DFT results

Cu6CrO8 (Fm-3m) by r2SCAN+U → energy of formation -1.00 eV per atom
YHfAu6 (#25) by DFT (r2SCAN) → mean Bader basin volume (Y) 13.5 Å³, mean Bader basin volume (Hf) 13.1 Å³, mean Bader basin volume (Au) 20.7 Å³
NiAlTeO6 (#102) by r2SCAN+U → distance to the next valence band of its spin 0.00 eV
NaLiNi(PO4)F (#14) by r2SCAN+U → volume 10.6 Å³ per atom [experiment: volume 10.54 Å³/atom (293 K, diffraction)]
SrPtSn (#62) by DFT (r2SCAN) → colour CIELAB (L*) 71, colour CIELAB (a*) 9, colour CIELAB (b*) 1, colour CIELAB (C*) 9
C15H13N3O2 (#2) by r2SCAN+rVV10 → electron density of states mass 5.5 m_e, effective density of conduction states at 300 K 3.3e+20 per cm³, distance to the next conduction band 0.08 eV, hole mass 31 m_e, hole density of states mass 11 m_e, effective density of valence states at 300 K 9.1e+20 per cm³
BaCu4Te3 (#63) by DFT (r2SCAN) → density 6.79 g/cm³
Yb3Cu4Ge4 (#71) by DFT (r2SCAN) → hydrostatic bulk modulus 91.0 GPa
Sc2Ni3Ge (#194) by DFT (r2SCAN) → elastic constant (C11) 274 GPa, elastic constant (C12) 75.7 GPa, elastic constant (C13) 90.2 GPa, elastic constant (C33) 282 GPa, elastic constant (C44) 55.3 GPa
La3Mg3TlIn2 (P-62m) by DFT (r2SCAN) → interband ε2 (0.5 eV) 24, interband ε2 (0.75 eV) 41, interband ε2 (1 eV) 36, interband ε2 (1.25 eV) 37, interband ε2 (1.5 eV) 34, interband ε2 (2 eV) 29
Tb2Mg (#139) by DFT (r2SCAN) → elastic constant (C11) 65.0 GPa, elastic constant (C12) 22.1 GPa, elastic constant (C13) 32.9 GPa, elastic constant (C33) 39.9 GPa, elastic constant (C44) 39.7 GPa, elastic constant (C66) 31.3 GPa
Sr2AlGe3 (Pnma) by DFT (r2SCAN) (remark: metallic, and in good metals electrons carry most of the heat) → bulk over shear modulus 1.52, longitudinal sound speed 4.48 km/s, transverse sound speed 2.66 km/s, mean sound speed 2.94 km/s, Debye temperature 297 K, minimum lattice thermal conductivity 0.63 W/(m K)